Benchmark for NaSr3IrO6 (R-3c)

Lattice constant a: calculated: DFT (PBEsol) 9.558 Å | measured: 9.641 Å (K4CdCl6-type, single crystal, 300 K, hexagonal setting, single-crystal XRD)
Lattice constant c: calculated: DFT (PBEsol) 11.52 Å | measured: 11.585 Å (K4CdCl6 type); 11.556 Å (diffraction)
Volume: calculated: DFT (PBEsol) 13.81 Å³/atom; r2SCAN meta-GGA 14.05 Å³/atom; MACE-MPA-0 (machine-learned potential) 14.52 Å³/atom | measured: 14.08 Å³/atom (diffraction)